formula & space group & system & functional & volume [Å³ per atom] & observed \\
\hline
COS & R3m, rhombohedral & pressurized to 0.5 GPa & HSE06+D3 & 21.1 & - \\
MoSnV2 & Ama2, orthorhombic & +1.5% (010) biaxial strain & DFT-PBEsol & 15.4 & - \\
BeCuGaSe3 & Cc, monoclinic & +0.5% (001) biaxial strain & DFT-PBEsol & 20.0 & - \\
NaCl-type PSc & - & - & SOGGA & 17.9 & volume 18.74 Å³/atom (diffraction) \\
Sr6SnO8 & Fm-3m & - & TPSS & 17.6 & - \\
ordered ZrSe1.5Te0.5 & C2/m, monoclinic & - & rev-vdW-DF2 & 26.5 & - \\
La2Ir4GaGe3 & P-4m2 & - & SevenNet-0 (machine-learned potential) & 19.1 & - \\
MgCd5Se3Te3 & Pm & - & SevenNet-0 (machine-learned potential) & 32.5 & - \\
ordered AlAs0.375Sb0.625 & R3m, rhombohedral & 38% unlike-species pairs, R3m ordering & DFT-PBEsol & 26.9 & - \\
CaSn2S3 & P-3m1 & - & DFT (r2SCAN) & 24.5 & - \\
As6O12Os & R-3, rhombohedral & - & optPBE-vdW & 14.9 & - \\
OSiSn3 & Cmcm, orthorhombic & - & DFT-PBEsol & 20.0 & - \\